Calculated properties

When Sn₅RhCa (P4/mmm) is calculated with DFT-r2SCAN, the computed band gap is 0.00 eV.
We ran DFT-r2SCAN on Ag₂CsCl₃ (Immm) and found that its static dielectric constant is 8.0.
We ran MACE-MPA-0 (machine-learned potential) on CuAgZr₄ (Cmmm) (remark: without LO-TO splitting) and found that its highest zone-center phonon is 195 cm⁻¹.
We ran r2SCAN+rVV10 on SnZrTiSe₆ (R3) (on the lattice of HfZrSnSe6) and found that its lowest optical phonon at the zone centre (negative if imaginary) is 34.23 cm⁻¹.
We ran GFN1-xTB (tight binding) on Ga₅PAs₄ (I4̄m2) (-1.6% biaxial strain in the (001) plane) and found that its volume is 23.3 Å³ per atom.
We ran DFT-PBEsol on lead hafnate (R3c) and found that its volume is 14.0 Å³ per atom. In experiments on PbHfO3 (Pbam), the volume is 13.97 Å³/atom (diffraction).
We ran DFT-r2SCAN on TaNb4VC3 (P3m1) (remark: doubtful) and found that its density of states within about 0.2 eV of the Fermi level is 0.310 states/eV per atom.
We ran DFT-r2SCAN on IrLa₆O₁₂ (R3̄) (+1.6% uniaxial strain along [0001]) and found that its volume is 16.1 Å³ per atom.
We ran GW (G0W0@HSE06) on SrLa2S2F4 (I4/mmm) and found that its computed smallest direct gap is 3.720 eV.
We ran DFT-PBEsol on Ag2ZrF6 (P-31m) and found that its formation energy is -2.46 eV per atom.
We ran AK13 on Ge₅S₃Te₂ (C2/m) and found that its hole mass (harmonic mean over directions) is 0.060 m_e.
We ran TPSS on RbSr₂NaCl₆ (R3) (remark: doubtful: it includes the strain energy of another functional's geometry) and found that its formation energy is -2.29 eV per atom.
We ran PET-OMat-S (machine-learned potential) on Mg2ZnO3 (Immm) (+1.6% uniaxial strain along [001]) and found that its energy relative to the unstrained cell is 1.852 meV/atom and its uniaxial stress, positive in tension is 3.764 GPa.
We ran DFT-r2SCAN on Ag₂CaBaTe₂F₂ (P4mm) (at 1 GPa) and found that its lowest optical phonon at the zone centre (negative if imaginary) is 50.91 cm⁻¹, its mean electronic relative permittivity is 5.946 and its long-wavelength refractive index (mean over directions) is 2.438.
When HgCsBrI₂ (P2₁/m) is calculated with DFT-r2SCAN, the formation energy is -1.17 eV per atom.
We ran ωB97X on Ga₂KF₇ (Cmmm) (on the lattice of KSc2F7) and found that its computed smallest direct gap is 10.32 eV.
We ran PBEsol+SOC on V2MoCu (Fm-3m) (remark: doubtful) and found that its mean Fermi velocity is 2.254 10⁵ m/s.
When NiKF₂Cl₂ (P4/mmm) is calculated with r2SCAN-L, the density of states within about 0.2 eV of the Fermi level is 0.220 states/eV per atom.
We ran DFT-r2SCAN on AlNb (Cmmm) and found that its bulk modulus is 154 GPa.
We ran DFT-r2SCAN on InB3As2Sb2 (R3m) and found that its computed band gap is 0.00 eV.
We ran MACE-MPA-0 (machine-learned potential) on Ti₂NbTaC₂ (P3m1) and found that its elastic constant C44 is 35.60 GPa, its Poisson's ratio (Hill average) is 0.342, its longitudinal speed of sound in a polycrystal is 5.981 km/s, its transverse speed of sound in a polycrystal is 2.934 km/s and its elastic Debye temperature is 411.8 K.
When TiLi₂N₂ (P3̄m1) (+2.4% uniaxial strain along [1-100]) is calculated with DFT-PBEsol (remark: without LO-TO splitting), the highest zone-center phonon is 677 cm⁻¹.
We ran DFT-HSE06 on W₂InScO₈ (P3̄m1) and found that its formation energy is -2.33 eV per atom.
We ran DFT-PBEsol on Pd₆CdMg₃Si₂ (R3m) and found that its volume is 15.8 Å³ per atom.
When InScY₂N₄ (Cmmm) (at 2 GPa) is calculated with DFT-r2SCAN, the longest distance from Y to its first shell of neighbours is 2.372 Å and the change in volume is -1.093 %.
When half-Heusler BiCoZr is calculated with HLE17, the computed band gap is 0.84 eV.
When Al₂GaScN₄ (Pm) (-1.5% biaxial strain in the (100) plane, other dimensions held) is calculated with DFT-r2SCAN, the energy relative to the unstrained cell is 8.131 meV/atom and the mean in-plane stress, positive in tension is -7.404 GPa.
When AuPdTi₂ (Fm3̄m) (on the lattice of Sc2PdAu) is calculated with DFT-PBEsol, the density of states within about 0.2 eV of the Fermi level is 1.713 states/eV per atom, the mean Fermi velocity is 2.405 10⁵ m/s, the spin polarisation near the Fermi level is 29.46 % and the largest spin moment on one atom is 0.541 μB.
We ran DFT-PBEsol on B₂NP (P4̄m2) and found that its lowest optical phonon at the zone centre (negative if imaginary) is 401.7 cm⁻¹.
We ran WC on ZrHf₃CN₃ (Pm3̄m) (+1.6% biaxial strain in the (110) plane) and found that its density of states within about 0.2 eV of the Fermi level is 0.287 states/eV per atom.
When PtRh (R3̄m) is calculated with DFT-r2SCAN (remark: doubtful), the energy relative to the P4/mmm structure is 9.94 meV/atom.
We ran r2SCAN+D3(BJ)-ATM on AlTiO₃ (R3̄) (+1% biaxial strain in the (0001) plane) and found that its magnetic moment is 0.20 μB per atom.